How well do first-principles methods describe NaAlAs2O7 (P21/c)?

Volume. Calculations give 11.67 Å³/atom with r²SCAN. In the lab it is 11.63 Å³/atom (292 K, diffraction).